Computed values

Q: What does PBEsol0 give for tetragonal strontium orthostannate (P4₂/ncm, no. 138) (+1% uniaxial strain along [001])?
A: The computed min. direct gap is 5.208 eV and the median optical transition energy is 11.32 eV.
As measured, unstrained Sr2SnO4 (Cmce) has an optical gap of 4.6 eV (roughly, at an unstated temperature, by optical absorption).

Q: What does LDA give for rhombohedral ZnPbTe₂ (R3m, no. 160) (-2% biaxial strain in the (0001) plane)?
A: The computed min. direct gap is 0.862 eV.

Q: What does HSE06 give for hexagonal beryllium nitride (P6₃/mmc, no. 194)?
A: The computed min. direct gap is 6.195 eV and the harmonic average of the effective mass of holes over crystal directions is 0.747 m_0.
In experiments on Be3N2 (Ia-3), the band gap is 3.8 eV (film, ellipsometry).

Task: estimate the SCAN result for rhombohedral ScCuSeTe (R3m, no. 160) (-1.5% uniaxial strain along [11-20]) (remark: doubtful: the gap is so narrow that the bands may be crossed or inverted).
Answer: computed min. direct gap 0.946 eV

Task: estimate the HSE06 result for an ultrathin sheet of MoWS₃Se (+2% uniaxial strain in its plane, at right angles to a shortest lattice vector).
Answer: computed min. direct gap 2.048 eV, total energy per atom referenced to zero strain 5.008 meV atom⁻¹ and σ2D (uniaxial, tensile positive) 2.685 N/m

Q: What does evGW@r²SCAN give for cubic K₃SF (Pm3̄m, no. 221)?
A: The computed min. direct gap is 5.446 eV and the median optical transition energy is 9.295 eV.

Task: estimate the SCAN0 result for trigonal CoZnKH₆ (P312, no. 149).
Answer: computed min. direct gap 5.336 eV

Q: What does r2SCAN give for orthorhombic Zn₅MgS₆ (C222, no. 21) (-3% uniaxial strain along [001])?
A: The computed min. direct gap is 2.831 eV.